r²SCAN run on Pr2Mn4Co13 intermetallic [R3m, #160], (01-12)-oriented surface finished: γ_surf = 1.76 J/m²
r2SCAN, at 300 K with vibrations run on rock salt zirconium(III) nitride finished: V(300 K) from r2SCAN with phonon contributions = 12.17 Å³/atom; vs observed: volume 11.99 Å³/atom (diffraction)